| formula | space group | case | functional | remark | volume per atom [A^3/atom] | experimental value |
|---|---|---|---|---|---|---|
| SiO2 | P1 | - | rigid-ion Morse (force field) | - | 18 | volume = 14.74 Å³/atom (diffraction) |
| AgZnBiO4 | I-4 | - | MACE-MPA-0 (machine-learned potential) | doubtful: it relaxed to a cell whose proportions differ from the given one's by over 8% | 18 | - |
| intermetallic YZn2Ga2 | I4/mmm | under 3 GPa pressure | DFT-r2SCAN | - | 17 | - |
| NbSnSe2 | P-6m2 | - | DFT-r2SCAN | - | 24 | - |
| intermetallic MgRh2In | Fm-3m | - | HISS | - | 15 | - |
| sodium niobium oxide (NaNbO3) | R3m | - | r2SCAN+D3(BJ)-ATM | - | 12 | NaNbO3 (Pbcm): volume = 11.88 Å³/atom (diffraction) |
| AlBN2 | Pmc21 | biaxially strained by +0.5% in the (001) plane | DFT-r2SCAN | - | 8 | - |
| strontium aluminum fluoride (SrAlF6) | Fm-3m | biaxially strained by +1.2% in the (001) plane | PET-MAD-S 1.6 (machine-learned potential) | - | 19 | - |
| indium gallium phosphide (InGaP2) | Cmmm | under 3 GPa pressure | DFT (LDA) | - | 23 | - |
| intermetallic CoPtMn | Imm2 | - | DFT-PBEsol | doubtful | 12 | - |
| barium nickel tin oxide (BaNi2Sn2O7) | I4/mmm | - | optPBE-vdW | not the ground state | 13 | - |
| In3B2NP4 | R3m | - | DFT-r2SCAN | - | 18 | - |
| platinum copper silver antimonide (PtCuAgSb) | F-43m | - | DFT-HSE06 | - | 17 | - |
| YTiMoIr2 | I-4m2 | - | PET-OMat-S (machine-learned potential) | - | 19 | - |
| CsLaMo2O8 | P-3m1 | - | BEEF-vdW | - | 24 | - |
| hafnium niobium antimonide (Hf2NbSb) | P4/mmm | - | DFT-HSE06 | - | 21 | - |
| intermetallic WRu5 | P-62m | - | DFT (LDA) | - | 13 | - |
| Au2SiS3 | Cmc21 | - | MACE-MPA-0 (machine-learned potential) | - | 24 | - |
| InB3P2Sb2 | C2 | - | SG4 | - | 17 | - |
| SnSi3Ge3C | Cm | - | HISS | - | 19 | - |
| intermetallic NiCuAl | Cmcm | biaxially strained by -1.2% in the (010) plane | DFT-HSE06 | - | 12 | - |
| KLi5H4At2 | C222 | - | PET-MAD-S 1.6 (machine-learned potential) | - | 18 | - |
| intermetallic CoPt4Ni | P4/mmm | - | DFT-HSE06 | - | 14 | - |
| HfNiSi | P4/nmm | - | r2SCAN+rVV10 | - | 15 | - |
| Au3SbSe4 | P-43m | - | DFT-PBEsol | - | 22 | - |
| HgAg2SiSe4 | I-42m | - | PET-OMAD-S (machine-learned potential) | - | 25 | - |
| yttrium scandium gold germanide (YScAu2Ge2) | P3m1 | - | PET-OMat-S (machine-learned potential) | - | 20 | - |
| magnesium zinc oxide (MgZn3O4) | Pmmm | - | MACE-MPA-0 (machine-learned potential) | - | 10 | - |
| LaYBiSe | Cm | - | DFT-r2SCAN | - | 30 | - |
| rock-salt LaO | Fm-3m | biaxially strained by -3% in the (001) plane | rVV10 | - | 17 | - |
| beryllium mercury sulfide (BeHg3S4) | I-42m | - | WC | - | 22 | - |
| lead germanide (PbGe3) | Cmcm | - | DFT-r2SCAN | - | 27 | - |